Calculated properties

Within GFN1-xTB (tight binding), cubic Si3N4 (under uniaxial strain of +0.8% in the [001] direction) is found to have an atomic volume of 9 Å³ per atom. In experiments on unstrained Si3N4 (P63/m), the volume is 10.39 Å³/atom (200 K, diffraction).

ScCdInO4 (space group R3m) was studied in vdW-DF3-opt1, where its atomic volume equals 14 Å³ per atom.